Computed values

- Ti2F3Br3 (Amm2, no. 38): r2SCAN+D3(BJ) (remark: doubtful) electron band mass 4.03 m₀
- TaP (Fm-3m, no. 225): DFT-LDA bulk modulus B_0 208 GPa; vs observed: TaP (I41md): bulk modulus 225 GPa (synchrotron XRD in a diamond anvil cell)